Simulation summary

Compound & Space group & System & expt. & Theory & Remark & Result \\
\hline
orthorhombic GeSn & Pmna, orthorhombic & - & - & PET-OMAD-S (machine-learned potential) & metallic, and in good metals electrons carry most of the heat; the lattice part leaves out scattering by electrons, so may be too high & mean κ_lat (T = 300 K) 6.787 W/(m K); direction-averaged lattice contribution to the thermal conductivity at 300 K with every element isotopically pure 6.998 W/(m K) \\
trigonal CaMg₂Sb₂ & P-3m1, trigonal & - & thermal conductivity 4.55 W/(m K) (polycrystal, 295 K, laser flash) & r2SCAN & - & mean κ_lat (T = 300 K) 5.465 W/(m K); κ_L perpendicular to c at 300 K 5.671 W/(m K); lattice thermal conductivity in the c direction at 300 K 5.054 W/(m K); direction-averaged lattice contribution to the thermal conductivity at 300 K with every element isotopically pure 5.537 W/(m K) \\
rhombohedral Mg₄ZnO₅ & R-3m, rhombohedral & (0001) biaxial strain, ε = +1.6% & - & r2SCAN & - & mean κ_lat (T = 300 K) 11.59 W/(m K); κ_L perpendicular to c at 300 K 13.73 W/(m K); lattice thermal conductivity in the c direction at 300 K 7.320 W/(m K); direction-averaged lattice contribution to the thermal conductivity at 300 K with every element isotopically pure 12.05 W/(m K) \\
rhombohedral B₂PSb & R3m, rhombohedral & - & - & PET-OMat-S (machine-learned potential) & - & mean κ_lat (T = 300 K) 134.0 W/(m K); κ_L perpendicular to c at 300 K 142.6 W/(m K); lattice thermal conductivity in the c direction at 300 K 116.9 W/(m K); direction-averaged lattice contribution to the thermal conductivity at 300 K with every element isotopically pure 156.7 W/(m K) \\